Computed values

## WHfO5 [Pmn21], uniaxial strain ε = -1% along [001]
r²SCAN results
volume: 14.2 Å³ per atom

## ordered W0.5Mo0.5S2 [P-6m2], +3% equibiaxial strain in (0001)
GFN1-xTB (tight binding) results
remark: doubtful: it relaxed to a cell whose proportions differ from the given one's by over 8%
volume: 18.2 Å³ per atom

## periclase (magnesia), +1.5% equibiaxial strain in (111)
CHGNet 0.3.0 (machine-learned potential) results
volume: 9.8 Å³ per atom
experiment: unstrained MgO (Fm-3m): volume = 9.35 Å³/atom (300 K, diffraction)

## AgLiF2 [R-3m]
LAK results
theoretical band gap: 2.34 eV

## TaBaO3 [Pm-3m]
PET-OMAD-S (machine-learned potential) results
shear modulus (Hill average): 95.01 GPa
Young's modulus (Hill average): 244.7 GPa
elastic constant C11: 377.8 GPa
elastic constant C12: 99.60 GPa
elastic constant C44: 73.30 GPa
Poisson's ratio (Hill average): 0.288

## MoW2VS8 [P-6m2]
PBE+D3(BJ) results
net magnetic moment: 0.07 μB per atom

## tin carbide [P63mc]
PBE results
theoretical smallest direct gap: 1.034 eV

## Ga3AlAs4 [Pm], -1% biaxial strain in the (001) plane
PBEsol results
theoretical band gap: 0.72 eV
experiment: Ga0.75Al0.25As (alloy, F-43m): band gap = 1.81 eV (film, 300 K, direct, reflectivity)

## PbSc3C [Pm-3m]
PET-OMat-S (machine-learned potential) results
longitudinal speed of sound in a polycrystal: 5.649 km/s
transverse speed of sound in a polycrystal: 3.512 km/s
elastic Debye temperature: 431.9 K

## L12 CuAu3, under biaxial strain of +1.5% in the (001) plane, other dimensions fixed
PET-OMat-S (machine-learned potential) results
lowest optical phonon at the zone centre (negative if imaginary): 66.80 cm⁻¹

## Cd3Hg3Be5ZnS12 [P31m], -4.5% biaxial strain in the (0001) plane
PBE results
hole mass (harmonic mean over directions): 0.293 m_e
energy relative to the unstrained cell: 29.09 meV/atom
mean in-plane stress, positive in tension: -5.266 GPa

## VInP2Br2 [P-6m2], -0.5% equibiaxial strain in (0001)
SCAN results
density of states within about 0.2 eV of the Fermi level: 0.532 states/eV per atom

## SnTiBa2O6 [Fm-3m]
r²SCANh results
theoretical smallest direct gap: 4.565 eV

## Fe6ZrSi6 [Cmmm]
PET-OMat-S (machine-learned potential) results
volume: 12.3 Å³ per atom

## CuAu-ordered In0.5Ga0.5P
LDA results
shear modulus (Hill average): 42.42 GPa
Young's modulus (Hill average): 108.0 GPa
elastic constant C11: 143.4 GPa
elastic constant C12: 32.69 GPa
elastic constant C13: 60.25 GPa

## NbMo2TiO8 [Cmm2]
PBE results
theoretical band gap: 0.00 eV